First-principles data

* monoclinic AuSn4InSb4 (gold tin indium antimonide) in P2: r2SCAN meta-GGA average DOS within approximately ±0.2 eV of the Fermi level 0.467 states/eV per atom
* tetragonal intermetallic Nb5WCo4 in P4/mmm, using the Nb5WMo4 cell parameters: DFT (PBEsol) average DOS within approximately ±0.2 eV of the Fermi level 0.757 states/eV per atom, spin polarisation near the Fermi level 36.84 %, largest local magnetic moment (spin contribution) 1.550 Bohr magnetons
* rhombohedral B5PAs3Sb in R3m, +3% (10-10) biaxial strain: HSE06 hybrid DFT calculated direct band gap 2.039 eV, total energy per atom referenced to zero strain 26.60 meV/atom, ⟨σ∥⟩ (tension positive) 9.657 GPa
* tetragonal Al2CuCoRh2Ti2 in P-4m2: DFT (PBEsol) volume 13 Å^3/atom
* rhombohedral LaInH6 (lanthanum indium hydride) in R-3m: MACE-MPA-0 (machine-learned potential) (remark: doubtful: the cell is unstable against strain in DFT) B0 57 GPa
* cubic intermetallic FeCu7 in Fm-3m: HISS (remark: not the ground state) volume 12 Å^3/atom
* tetragonal intermetallic Sc2IrCo in I4_1/amd: optPBE-vdW magnetization M 0.1 μB/atom
* SbN9 in R-3, at 1 GPa: GW (G₀W₀@HSE06) onset energy of strong light absorption (abs. coeff. 10/μm) 5.770 eV, R(589 nm) 11.85 %, 589 nm refractive index 2.050, extinction coefficient k at 589 nm 0.000, 193 nm refractive index 3.621, extinction coefficient k at 193 nm 0.999
* tetragonal AlB4N5 in I-4, +3% uniaxial deformation along [001]: HSE06 hybrid DFT calculated Eg 5.1 eV
* La2CuO4 in Cmce: SevenNet-0 (machine-learned potential) volume 14 Å^3/atom; vs experimental value: volume = 13.63 Å³/atom (diffraction)
* trigonal Ga2AlAs2Bi in P3m1: r2SCAN meta-GGA volume 26 Å^3/atom
* Co3PtNi2 in P2/m: r2SCAN+rVV10 ΔHf 0.0 eV per atom
* rhombohedral ScHI2 in R3m, [1-100]–[0001] shear strain: +4.5%: PET-OMat-S+D3(BJ) (machine-learned potential) total energy per atom referenced to zero strain 0.804 meV/atom, shear stress τ 0.280 GPa
* trigonal intermetallic AuCuIn2Bi4 in P3m1, +0.5% (0001) biaxial strain: r2SCAN meta-GGA average DOS within approximately ±0.2 eV of the Fermi level 0.475 states/eV per atom, total energy per atom referenced to zero strain 0.228 meV/atom, ⟨σ∥⟩ (tension positive) 0.326 GPa
* cubic Ge6SiO8 in F-43m: SevenNet-0 (machine-learned potential) volume 17 Å^3/atom
* SrMnSi in P4/nmm: HSE06 hybrid DFT (remark: doubtful: it includes the strain energy of another functional's geometry) ΔHf -0.1 eV per atom
* orthorhombic PbZrO3 (lead zirconium oxide) in Amm2, +0.75% uniaxial deformation along [001]: DD-r2SCANH calculated direct band gap 4.595 eV
* tetragonal intermetallic Fe2CoPdNi4 in P4/mmm: DFT-LDA B0 243 GPa
* tetragonal intermetallic Zn8Sn in I4/mmm, using the Cu8Sn cell parameters: PET-OMat-S (machine-learned potential) B0 188 GPa
* monoclinic C8H2Cl4O4 in C2/m, 3 GPa: HSE06+D3 (remark: doubtful) harmonic average of the effective mass of holes over crystal directions 3.901 m0
* tetragonal intermetallic Hf2TiRu in P4/mmm, -0.75% (001) biaxial strain: DFT (PBEsol) average DOS within approximately ±0.2 eV of the Fermi level 1.270 states/eV per atom, average vF 2.966 10⁵ m/s, total energy per atom referenced to zero strain 1.621 meV/atom, ⟨σ∥⟩ (tension positive) -1.671 GPa
* tetragonal intermetallic Ag4Cu3Al in I4/mmm: r2SCAN meta-GGA volume 15 Å^3/atom
* CoGeOS in P4/nmm: vdW-DF3-opt2 average DOS within approximately ±0.2 eV of the Fermi level 0.473 states/eV per atom
* monoclinic Ag4Sb (silver antimonide) in C2/m: DFT (PBEsol) Debye temperature ΘD from the average sound velocity 200.3 K